[rev-vdW-DF2] 2H-tungsten disulfide in #194 (remark: without LO-TO splitting): highest zone-center phonon = 430 cm-1 [measured: highest zone-centre phonon 438 cm⁻¹ (at 300 K, by infrared reflectance, on a pressed pellet)]
[GGA-PBE] HfNb3O8 in #25: volume = 10.9 Å³/atom
[r²SCAN] La2ScAlO6 in #123, at p = 2 GPa: electron effective mass = 0.60 m_e
[GGA-PBE] Cd2Co12Si7 in #174: formation energy = -0.31 eV/atom
[PET-MAD-S 1.6 (machine-learned potential)] GeGa2Te4 in #119: lowest optical phonon at the zone centre (negative if imaginary) = -105.8 cm⁻¹
[PBE+U] CsRb3MnO4 in #2: largest spin moment on one atom = 2.960 μB
[PET-OMat-S+D3(BJ) (machine-learned potential)] RbYOTe in Pmm2, -0.75% biaxial strain in the (001) plane (remark: without LO-TO splitting): highest zone-center phonon = 396 cm-1
[GGA-PBE] L10 NiFe in #123, (001) in-plane biaxial strain of +1%, no out-of-plane cell relaxation: mean distance to the nearest neighbour = 2.534 Å, shortest distance from Ni to its first shell of neighbours = 2.534 Å, longest distance from Ni to its first shell of neighbours = 2.540 Å